KNi2TeSe [P4/mmm] was studied in r²SCAN, where its formation energy per atom equals -0.55 eV per atom.
Within r2SCAN+rVV10, CoTeO4 [I41md] is found to have an average volume per atom of 11.0 A^3/atom.
Within HSE06, on the structure from r2SCAN+rVV10, Zn(OCN)2 [C2/m, monoclinic] is found to have an ε∞ (HSE06) of 2.83.
Within r²SCAN, FeCrS3 [C2/m] is found to have a maximum magnetic moment on an individual atom of 3.35 μ_B and a Js of 0.00 T.
Within r2SCAN+D4, AsSeI [P2_1/c, monoclinic] is found to have a formation energy per atom of -0.18 eV per atom.
Within r²SCAN, Y3Ni2 [Cmmm, orthorhombic] (no spin) is found to have an average volume per atom of 22.8 A^3/atom. In experiments on Y3Ni2 (P41212), the volume is 23.09 Å³/atom (diffraction).
Ni4AlSi [Pmc2_1, orthorhombic] was studied in r²SCAN, where its formation energy per atom equals -0.53 eV per atom.
CuTi2O5 [C2/c, monoclinic] was studied in r2SCAN+U, where its total magnetic moment per atom equals 0.00 μB/atom.
Li3Co5O10 [C2/c] was studied in r2SCAN+U, where its total magnetic moment per atom equals 0.00 μB/atom.
BaHf2O5 [Cmmm, orthorhombic] was studied in GGA-PBE, where its total magnetic moment per atom equals 0.00 μB/atom.
Within HSE06, BeFeF5 [Cmc2_1, orthorhombic] is found to have an Eg^HSE06 of 5.66 eV.
Within r²SCAN, CsTlPb [P1] (no spin) is found to have a calculated Eg^dir of 0.53 eV.
URu2In [Pa-3] was studied in GGA-PBE, where its mass density equals 11.66 g/cm³, its energy relative to the most stable decomposition products equals 47 meV per atom, its cohesive energy equals 5.70 eV per atom and its N(EF) equals 1.13 per eV per atom.
Within r²SCAN, MgFeB4 [Pbam, orthorhombic] is found to have a maximum magnetic moment on an individual atom of 1.07 μ_B, a Js of 0.00 T, an absolute value of the spin polarization at EF of 0.0 % and a FM stabilisation energy against the most favourable competing order of -40.2 meV per magnetic atom.
Within r²SCAN, chalcopyrite CuGaTe2 [I-42d, tetragonal] (temperature: 300, doping: 20) is found to have an electron m*_cond at n = 10²⁰ cm⁻³ and 300 K of 0.28 m₀, a Fermi surface complexity factor at 300 K for an electron concentration of 10²⁰ cm⁻³ of 4.3, a best-axis power factor S²σ at optimal electron doping at 300 K for a relaxation time of 10 fs of 9.3 μW/(cm K²), an inertial (conductivity) effective mass at 300 K with 10²⁰ holes/cm³ of 0.47 m₀, a Fermi surface complexity factor at 300 K for a hole concentration of 10²⁰ cm⁻³ of 1.7 and a best-axis power factor S²σ at optimal hole doping at 300 K for a relaxation time of 10 fs of 5.0 μW/(cm K²).
Sn9Si16O30S20 [C2] (compare: mixture) was studied in RPBE against the same mixture, where its RPBE reaction energy for formation from the competing phases equals 24 meV per atom.
MnRhTe [F-43m, cubic] was studied in r2SCAN+rVV10, where its maximum magnetic moment on an individual atom equals 4.03 μ_B, its Js equals 0.84 T, its absolute value of the spin polarization at EF equals 66 % and its FM stabilisation energy against the most favourable competing order equals 23 meV per magnetic atom.
Within r²SCAN, Ta2CN [R-3m, rhombohedral] is found to have a shear modulus of 177 GPa and an E-modulus of 449 GPa.
HfZrS4 [Imma, orthorhombic] was studied in r2SCAN+rVV10, where its calculated band-gap energy equals 0.74 eV.
Within r²SCAN, Pd4CuHg2Sn [P4/mmm] is found to have a compression modulus of 137 GPa.
Within r²SCAN, Mg3Au2Hg [P4/mmm, tetragonal] is found to have a total magnetic moment per atom of 0.00 μB/atom.
Within r²SCAN, MgBe2H6 [Ibam, orthorhombic] is found to have an average volume per atom of 9.6 A^3/atom.
Cs2Te [Fm-3m, cubic] was studied in GGA-PBE, where its average volume per atom equals 60.8 A^3/atom.
Within r2SCAN+U, VOF2 [I4_1, tetragonal] is found to have a calculated band-gap energy of 1.48 eV.
Within r²SCAN, LuIn4 [C2/m] (no spin) is found to have a compression modulus of 58 GPa.
CsLi4CrTe4 [Imma, orthorhombic] was studied in r²SCAN, where its formation energy per atom equals -0.96 eV per atom.
SrMn2P2 [I4/mmm, tetragonal] was studied in r2SCAN+rVV10, where its total magnetic moment per atom equals 0.00 μB/atom.
YbPO4 [Cmcm] was studied in GGA-PBEsol, where its f-electron excitation energy to the unoccupied bands in the Hubbard-I approximation equals 8.1 eV.
Be7Se2I10 [C222, orthorhombic] was studied in r²SCAN, where its total magnetic moment per atom equals 0.00 μB/atom.
HfVFe2 [Fm-3m, cubic] was studied in GGA-PBEsol, where its total magnetic moment per atom equals 0.23 μB/atom.
La3Ta2N6 [I4/mmm, tetragonal] was studied in GGA-PBE, where its formation energy per atom equals -1.40 eV per atom.
Ba4SrPtTl2 [Fmmm, orthorhombic] was studied in GGA-PBE, where its average volume per atom equals 41.3 A^3/atom.